Simulation summary

| Crystal | Symmetry | System | Functional | Remark | Result | experiment |
|---|---|---|---|---|---|---|
| GeN8Si4Zr | #160 | - | GGA-PBE | - | reciprocal of the direction-averaged inverse hole effective mass 0.710 mₑ | - |
| cubic Cl3CsPb | #221 | - | RPBE | - | isotropic Poisson ratio (VRH) 0.297; longitudinal acoustic velocity (polycrystalline average) 2.866 km/s; S-wave velocity of the polycrystalline material 1.541 km/s; θD from the mean sound velocity 149.5 K | Poisson's ratio 0.373 (cubic perovskite, 323 K, Hill average of single-crystal constants, pulse ultrasonic elastic constants), longitudinal speed of sound 2.594 km/s (cubic perovskite, single crystal, 323 K, isotropic Hill average from single-crystal elastic constants, ultrasonic pulse), transverse speed of sound 1.166 km/s (cubic perovskite, single crystal, 323 K, isotropic Hill average from single-crystal elastic constants, ultrasonic pulse), Debye temperature 119 K (cubic perovskite, single crystal, 323 K, from elastic constants, isotropic Hill average from single-crystal elastic constants, ultrasonic pulse) |
| barium copper oxide (BaCuO2) | #51 | - | r²SCAN | - | density 6.092 g/cm^3; nearest-neighbor distance averaged over all atoms 2.126 Å; a 5.869 Å; unit-cell parameter b 3.698 Å; unit-cell parameter c 5.849 Å; minimum distance from Cu to any other atom 1.917 Å | - |
| Sn3Si | P-4m2 | - | LDA | - | ΔHf 0.10 eV/atom | - |
| lead zinc oxide (Pb2ZnO3) | #71 | - | GGA-PBE | - | density 9.098 g/cm^3; nearest-neighbor distance averaged over all atoms 2.222 Å; a 3.578 Å; unit-cell parameter b 4.034 Å; unit-cell parameter c 13.35 Å; average Zn-site bond length (4 nearest neighbors) 2.034 Å | - |
| ZnAl2S4 | Fd-3m | +1.6% uniaxial strain along [110] | PBE+rVV10L | - | calculated bandgap energy 2.24 eV | unstrained ZnAl2S4 (Fd-3m): band gap 3.5 eV (single crystal, 300 K, optical absorption edge) |
| Al2PSb | P3m1 | - | PET-OMAD-S (machine-learned potential) | - | isotropic shear modulus μ (Hill approximation) 30.28 GPa; Hill-averaged Young's modulus 78.24 GPa; elastic modulus C11 102.6 GPa; elastic modulus C12 44.73 GPa; elastic modulus C13 35.86 GPa; elastic modulus C33 126.5 GPa | - |
| NbMoN2 | P-3m1 | +1.6% biaxial strain in the (0001) plane | GGA-PBE | - | density of states within about 0.2 eV of the Fermi energy 0.421 states/eV per atom; ⟨vF⟩ 5.574 10⁵ m/s; E_strained − E_unstrained 10.27 meV atom⁻¹; average of the two in-plane principal stresses (tension taken as positive) 9.708 GPa | - |
| tetragonal BiClO | - | - | PBE+D3(BJ) | without LO-TO splitting | top zone-centre optical mode 466 cm^-1 | - |
| Pt2Se3Te | #164 | +2% biaxial strain in the (0001) plane | r2SCAN+rVV10 | - | calculated bandgap energy 0.00 eV | - |
| B3N4Sc | #156 | - | GW (G0W0@PBE) | - | calculated smallest valence-to-conduction band gap at the same k-point 3.011 eV | - |
| Ca2HfRuO6 | C2/m | on the lattice of Sr2HfRuO6 | GGA-PBEsol | - | magnetization M 0.20 μ_B/atom | - |
| cobalt nickel silicide (Co3NiSi8) | #65 | +2% uniaxial strain along [100] | GGA-PBE | - | distance from Co to its farthest first-shell neighbor 2.343 Å; mean transverse normal strain -0.580 % | - |
| indium aluminum arsenide (In3AlAs4) | #25 | - | SevenNet-l3i5 (machine-learned potential) | - | mean atomic volume 28.1 Å³/atom | - |
| Ge2Si3 | #160 | +2% biaxial strain in the (0001) plane | GGA-PBEsol | doubtful: the gap is so narrow that the bands may be inverted | electron effective mass 0.32 mₑ | - |
| L12 FePt3 | #221 | - | rev-vdW-DF2 | - | mean atomic volume 14.7 Å³/atom | volume 14.42 Å³/atom (diffraction) |